DFT results

compound, symmetry, case, functional, remark, result, observed
Zr-Rh-Cu compound ZrRh2Cu, Fm-3m, -, DFT (r2SCAN), -, density of states within about 0.2 eV of the Fermi energy 0.824 states/eV per atom; mean Fermi velocity ⟨vF⟩ 2.992 10⁵ m/s; ħω_p (directional average) 4.412 eV; ρ0λ averaged over transport directions 10.58 10⁻¹⁶ Ω m², -
HfGe2 (hafnium germanide), P6222, -, hybrid DFT (HSE06), -, density of states within about 0.2 eV of the Fermi energy 0.301 states/eV per atom, -
Ru-Al compound RuAl, I41/amd, on the lattice of RuPt, DFT (r2SCAN), -, "density of states within about 0.2 eV of the Fermi energy 1.093 states/eV per atom; mean Fermi velocity ⟨vF⟩ 2.969 10⁵ m/s; ħω_p (directional average) 4.377 eV; ħω_p,ab 4.478 eV; Drude plasma energy ħω_p along the c axis 4.167 eV; ρ0λ averaged over transport directions 8.723 10⁻¹⁶ Ω m²", -
Cu2HgPbS4 (copper mercury lead sulfide), I-42m, at 1 GPa, DFT (LDA), -, density of states within about 0.2 eV of the Fermi energy 0.271 states/eV per atom, -
Ti2V3Mn, R-3m, -, DFT-PBEsol, -, density of states within about 0.2 eV of the Fermi energy 1.280 states/eV per atom; Hill-averaged shear modulus GH 50.34 GPa; polycrystalline Young's modulus (Hill) 138.2 GPa; elastic stiffness constant C11 242.1 GPa; elastic stiffness constant C12 134.5 GPa; elastic stiffness constant C13 154.4 GPa, -
Zr-Hf-Ag compound ZrHfAg, P4/nmm, on the lattice of ZrTaAg, DFT (r2SCAN), -, "density of states within about 0.2 eV of the Fermi energy 1.171 states/eV per atom; ħω_p (directional average) 4.994 eV; ħω_p,ab 5.591 eV; Drude plasma energy ħω_p along the c axis 3.508 eV; ρ0λ averaged over transport directions 7.956 10⁻¹⁶ Ω m²; product of resistivity and electron mean free path in the ab plane 6.259 10⁻¹⁶ Ω m²", -
Au2CrO2, P-3m1, +1% biaxial strain in the (0001) plane, r2SCAN+SOC, doubtful, density of states within about 0.2 eV of the Fermi energy 0.358 states/eV per atom, -
CHf2S, R3m, -, r2SCAN+SOC, -, density of states within about 0.2 eV of the Fermi energy 0.089 states/eV per atom; relative energy vs. the P63/mmc polymorph 18.45 meV per atom, -
CaCuAl6, P4/mmm, -, vdW-DF-cx, -, density of states within about 0.2 eV of the Fermi energy 0.229 states/eV per atom, -
Pd-Cd compound Pd2Cd3, P-3m1, -, optB88-vdW, -, density of states within about 0.2 eV of the Fermi energy 0.356 states/eV per atom, -
Sr-Y-Zn compound SrYZn, P4/nmm, -, hybrid DFT (HSE06), -, density of states within about 0.2 eV of the Fermi energy 0.832 states/eV per atom, -
Nb-Os compound NbOs3, Pm-3m, -, WC, -, density of states within about 0.2 eV of the Fermi energy 1.060 states/eV per atom; mean Fermi velocity ⟨vF⟩ 4.896 10⁵ m/s, -
C2GeSTi4, P-6m2, -, HSEsol, -, density of states within about 0.2 eV of the Fermi energy 0.306 states/eV per atom, -
Ca-Ag-Ga compound CaAg2Ga, R-3m, -, vdW-DF-cx, doubtful: it relaxed to a cell whose proportions differ from the given one's by over 8%, density of states within about 0.2 eV of the Fermi energy 0.375 states/eV per atom; mean Fermi velocity ⟨vF⟩ 8.260 10⁵ m/s; Hill-averaged shear modulus GH 16.75 GPa; polycrystalline Young's modulus (Hill) 42.63 GPa; elastic stiffness constant C11 122.5 GPa; elastic stiffness constant C12 50.76 GPa, -
Ti2MoRu, P4/mmm, -, hybrid DFT (HSE06), -, density of states within about 0.2 eV of the Fermi energy 0.661 states/eV per atom; mean Fermi velocity ⟨vF⟩ 5.575 10⁵ m/s; Hill-averaged shear modulus GH 85.07 GPa; polycrystalline Young's modulus (Hill) 225.4 GPa; elastic stiffness constant C11 347.0 GPa; elastic stiffness constant C12 176.9 GPa, -
Fe-Al compound FeAl, Imma, -, hybrid DFT (HSE06), doubtful: it relaxed to a cell whose proportions differ from the given one's by over 8%, density of states within about 0.2 eV of the Fermi energy 0.300 states/eV per atom; spin polarization ratio near the Fermi energy -46.97 %; largest local spin magnetic moment μ_spin 2.848 Bohr magnetons, FeAl (Pm-3m): ordered moment 0 μB (for Fe)
VRuSi (vanadium ruthenium silicide), I4mm, -, TM, -, density of states within about 0.2 eV of the Fermi energy 0.605 states/eV per atom; mean Fermi velocity ⟨vF⟩ 3.519 10⁵ m/s, -
Sc-Ru-Fe compound Sc2RuFe, P4/mmm, -, WC, -, density of states within about 0.2 eV of the Fermi energy 1.174 states/eV per atom; spin polarization ratio near the Fermi energy -52.84 %; largest local spin magnetic moment μ_spin 1.464 Bohr magnetons, -
Rh-Co-Ga compound Rh3CoGa2, P-3m1, -, DFT (r2SCAN), -, density of states within about 0.2 eV of the Fermi energy 0.352 states/eV per atom; spin polarization ratio near the Fermi energy -20.29 %; largest local spin magnetic moment μ_spin 2.099 Bohr magnetons, -
W, Pm-3n, "+1% uniaxial strain along [110], other dimensions held", DFT (r2SCAN), -, density of states within about 0.2 eV of the Fermi energy 0.289 states/eV per atom; E(ε) − E(0) 2.493 meV per atom; uniaxial stress σ (positive in tension) 4.845 GPa, -
CP2V2, C2/m, -, rVV10, -, density of states within about 0.2 eV of the Fermi energy 0.430 states/eV per atom, -
Ti-Pt-Cu compound TiPtCu2, Cmcm, -, DFT (r2SCAN), -, density of states within about 0.2 eV of the Fermi energy 0.793 states/eV per atom, -
BaRuAs, P4/nmm, +2% biaxial strain in the (001) plane, LDA+SOC, -, density of states within about 0.2 eV of the Fermi energy 0.678 states/eV per atom, -
HfTiCSb, P63mc, -, DFT-PBEsol, -, density of states within about 0.2 eV of the Fermi energy 0.565 states/eV per atom, -